r2SCAN+rVV10 gives CdPbSiS4 (Ama2, no. 40) an incompressibility of 45 GPa.
DFT (r2SCAN) predicts that SiTe2 (I-43m, no. 217) has an incompressibility of 12 GPa.
DFT (r2SCAN) gives Mo2Nb2C3 (C2/m, no. 12) an incompressibility of 228 GPa.
r2SCAN+rVV10 predicts that CuHg (Pm-3m) has an incompressibility of 117 GPa.
r2SCAN+rVV10 predicts that GaCdAsS (Pca2_1, no. 29) has an incompressibility of 67 GPa.
DFT (r2SCAN) predicts that NiLaN (P4_2/mmc, no. 131) has an incompressibility of 132 GPa.
DFT (r2SCAN) gives Tb4Ba3O9 (P2_1, no. 4) an incompressibility of 110 GPa.
DFT (r2SCAN) gives NbY2N3 (P6_3/mmc, no. 194) an incompressibility of 217 GPa.
DFT (r2SCAN) gives BeI2 (Fdd2, no. 43) an incompressibility of 8 GPa.
DFT (r2SCAN) gives InYLuSbO7 (Imma, no. 74) an incompressibility of 181 GPa.
DFT (r2SCAN) gives CdAu2Pd3 (P4/nmm, no. 129) an incompressibility of 153 GPa.
DFT (r2SCAN) predicts that TiZr4N5 (I4/m, no. 87) has an incompressibility of 263 GPa.
r2SCAN+rVV10 predicts that As2S3 (P2_1, no. 4) has an incompressibility of 15 GPa. When As2S3 (monoclinic alpha (orpiment), P21/c) is measured, the bulk modulus is 13.3 GPa (300 K, high-pressure powder XRD).
r2SCAN+rVV10 predicts that AgAuSb2Te2 (Cc) has an incompressibility of 34 GPa.
DFT (r2SCAN) predicts that Ca2Tc6Zn7 (P31m) has an incompressibility of 88 GPa.
DFT (r2SCAN) predicts that Sc3Os3BeGe2 (P-62m) has an incompressibility of 174 GPa.
DFT (r2SCAN) predicts that SnMg2GeP4 (I-4, no. 82) has an incompressibility of 67 GPa.
DFT (r2SCAN) predicts that ZnGa3Al2As6 (P31m) has an incompressibility of 71 GPa.
DFT (r2SCAN) gives HfZrCl8 (C2) an incompressibility of 18 GPa.
DFT (r2SCAN) gives Ru3ZrC (Pm-3m, no. 221) an incompressibility of 277 GPa.
r2SCAN+rVV10 gives NbHgHSe2 (P-6m2, no. 187) an incompressibility of 44 GPa.
r2SCAN+D4 predicts that GeNbTe3 (P3m1, no. 156) has an incompressibility of 32 GPa.
DFT-PBEsol predicts that Zn2CdAu (Cmcm, no. 63) has an incompressibility of 104 GPa.
r2SCAN+rVV10 gives OF2 (Imm2, no. 44) an incompressibility of 9 GPa.
r2SCAN+U gives CrO2 (P-31m, no. 162) an incompressibility of 222 GPa. When CrO2 (P42/mnm) is measured, the bulk modulus is 235 GPa (powder, high-pressure X-ray diffraction).
DFT (r2SCAN) predicts that MoNbGeAs3 (Cm, no. 8) has an incompressibility of 138 GPa.
r2SCAN+rVV10 gives Bi2CdPt2Y (I-42d, no. 122) an incompressibility of 99 GPa.
DFT (r2SCAN) gives GaPdO2 (R-3m, no. 166) an incompressibility of 190 GPa.
DFT-PBEsol predicts that La2SiO5 (P21/c) has an incompressibility of 98 GPa.
r2SCAN+U predicts that Ti2NiO5 (C2/c, no. 15) has an incompressibility of 193 GPa.
r2SCAN+rVV10 predicts that Sn8Hg (Pmm2, no. 25) has an incompressibility of 42 GPa.
DFT (r2SCAN) predicts that Mn3Re2Si (P6_3/mmc, no. 194) has an incompressibility of 239 GPa.